Calculations on tetragonal Co5RhTi2 in No. 139 with DFT-PBEsol yield a lattice parameter a of 5.062 Å and a lattice parameter c of 7.173 Å.
Calculations on P substituting for Sb (site 3 of 3) in InGa4As2Sb3 in R3m (1 in 9) with DFT-r2SCAN yield a lattice parameter a of 4.237 Å, a lattice parameter c of 51.93 Å, a mean distance between the dopant and its 4 nearest neighbours of 2.462 Å and a relative change in volume per atom of -2.310 %.
With DFT-PBEsol, we obtain for Pd substituting for Pt in L10 CoPt in P4/mmm (1 in 16) a lattice parameter a of 2.658 Å, a lattice parameter c of 3.663 Å, a mean distance between the dopant and its 12 nearest neighbours of 2.636 Å and a relative change in volume per atom of -0.137 %.
Calculations on monoclinic S3Tl2Zr in No. 11 with r2SCAN+rVV10 yield a lattice parameter a of 7.896 Å, a lattice parameter b of 3.772 Å and a lattice parameter c of 10.27 Å. In experiments on it, a = 7.916, b = 3.765, c = 10.275 Å (on the paper's own axes).
Calculations on tetragonal MoPd7 in No. 139 with DFT-r2SCAN yield a lattice parameter a of 3.919 Å, a lattice parameter c of 15.51 Å, a ρ of 11.72 g cm⁻³, an average nearest-neighbour interatomic distance of 2.723 Å and a closest atom–atom distance of 2.707 Å.
Calculations on an In-for-Sn substitution (site 7 of 8) in monoclinic Ge3Si5Sn8 in No. 6 (sublattice concentration 1/16) with DFT-r2SCAN yield a lattice parameter a of 8.571 Å, a lattice parameter b of 4.194 Å, a lattice parameter c of 12.95 Å, a mean distance between the dopant and its 4 nearest neighbours of 2.711 Å and a relative change in volume per atom of -0.283 %.
With DFT-r2SCAN, we obtain for a P-for-S substitution (site 1 of 3) in monoclinic PdS8Ti4 in No. 12 (sublattice concentration 1/16) a lattice parameter a of 11.74 Å, a lattice parameter b of 6.897 Å, a lattice parameter c of 8.228 Å, a mean distance between the dopant and its 4 nearest neighbours of 2.426 Å and a relative change in volume per atom of -0.071 %.
Calculations on Sr2Au3Ag in Cm with DFT-r2SCAN yield a lattice parameter a of 11.15 Å, a lattice parameter b of 4.761 Å, a lattice parameter c of 7.591 Å, a ρ of 9.742 g cm⁻³, an average nearest-neighbour interatomic distance of 2.937 Å and a β angle of the conventional unit cell of 132.3 °.
Calculations on a Mn-for-Mg substitution (4-fold site) in hexagonal Mg9Si5 in No. 176 (sublattice concentration 1/18) with DFT-r2SCAN yield a lattice parameter a of 7.109 Å, a lattice parameter c of 12.23 Å, a mean distance between the dopant and its 4 nearest neighbours of 2.636 Å and a relative change in volume per atom of -1.260 %.
With DFT-PBEsol, we obtain for YCo3Ga2 in P6/mmm a lattice parameter a of 8.846 Å and a lattice parameter c of 3.777 Å. Experimentally, it has a = 8.819, c = 4.056 Å (diffraction).
With DFT-r2SCAN, we obtain for rhombohedral Mn2Pd4SbSn in No. 166 a lattice parameter a of 4.533 Å and a lattice parameter c of 22.22 Å.
With DFT-PBEsol, we obtain for a Gd-for-Zr substitution in Ruddlesden-Popper Ba2O4Zr in No. 139 (sublattice concentration 1/5) a lattice parameter a of 4.225 Å, a lattice parameter c of 13.24 Å, a mean distance between the dopant and its 6 nearest neighbours of 2.198 Å and a relative change in volume per atom of 1.894 %.